* CoPd$_2$Pt$_2$ (space group I4/mmm), under 5 GPa pressure: v2-sregTM D(E) averaged from about 0.2 eV below to about 0.2 eV above E$_F$ 1.177 states/eV per atom, electron spin polarization in an energy window around E$_F$ -23.00 %, maximum local spin moment 2.029 μ_B
* GeO2 (space group Pa-3): HSE06 hybrid DFT volume 8.6 Å3/atom; vs experiment: GeO2 (P42/mnm): volume = 9.23 Å³/atom (diffraction)
* GeZr$_3$ (space group Pm-3n): DFT (PBEsol) density ρ 7.260 g cm⁻³, mean NN distance 2.785 Å, unit-cell edge length a 5.411 Å, ⟨d$_{NN}$⟩ (Zr site, 14-fold coordination) 3.144 Å
* CrInPt$_2$ (space group P4/mmm), ε$_{biax}$ = +1.2% in the (001) plane: r2SCAN meta-GGA volume 16.4 Å3/atom
* Ni2TeSe6 (space group P-31m): AM05 calculated energy gap 0.00 eV
* C$_3$IN (space group P2$_1$/m): rev-vdW-DF2 calculated energy gap 2.89 eV
* Sr2Pd4Si3 (space group I-4m2): r2SCAN meta-GGA density ρ 6.297 g cm⁻³, mean NN distance 2.613 Å, unit-cell edge length a 4.346 Å, unit cell dimension c 19.13 Å, first-shell ⟨d⟩ at the Pd site 2.481 Å
* CoCuTiZn (space group F-43m): DFT-LDA magnetic moment 0.00 Bohr magnetons per atom
* Co$_4$TaW (space group P-3m1): r2SCAN meta-GGA (remark: doubtful: the cells may be in different spin or electronic states, so their differences needn't come from the stated change) polycrystalline Young's modulus (Hill) 342.3 GPa
* C$_5$H$_5$N$_3$O (space group P-1): rVV10 softest optical mode frequency at q = 0 (negative if unstable) 57.77 cm-1
* Mg$_4$S$_2$SeTe (space group P3m1): r2SCAN meta-GGA density ρ 2.939 g cm⁻³, mean NN distance 2.512 Å, unit-cell edge length a 4.203 Å, unit cell dimension c 27.17 Å, ⟨d$_{NN}$⟩ (Mg site, 4-fold coordination) 2.571 Å
* NiRh$_2$Ru$_7$ (space group P3m1), ε$_{biax}$ = -3% in the (0001) plane: HSE06 hybrid DFT calculated energy gap 0.00 eV